1. copper indium diselenide in R-3m: PET-OMAD-S (machine-learned potential) mean atomic volume 26.0 Å³ per atom [measured: CuInSe2 (I-42d): volume = 24.24 Å³/atom (diffraction)]
2. β-brass (CuZn) in Pm-3m: r²SCAN+SOC mean atomic volume 12.4 Å³ per atom [measured: volume = 12.77 Å³/atom (diffraction)]
3. cesium auride in Pm-3m: PET-OMAD-S (machine-learned potential) mean atomic volume 36.0 Å³ per atom [measured: volume = 38.71 Å³/atom (diffraction)]
4. fluorite-type lanthanum dihydride in Fm-3m, (001)-plane biaxial strain: +1%: PBEsol mean atomic volume 14.7 Å³ per atom [measured: unstrained LaH2 (Fm-3m): volume = 15.00 Å³/atom (diffraction)]